Calculated properties

Compound & Symmetry & Case & Theory & Average volume per atom [A^3/atom] & measured \\
\hline
Fe3Pt & Pm-3n & spins parallel & DFT-LDA & 12.2 & Fe3Pt (Pm-3m): volume 14.49 Å³/atom (diffraction) \\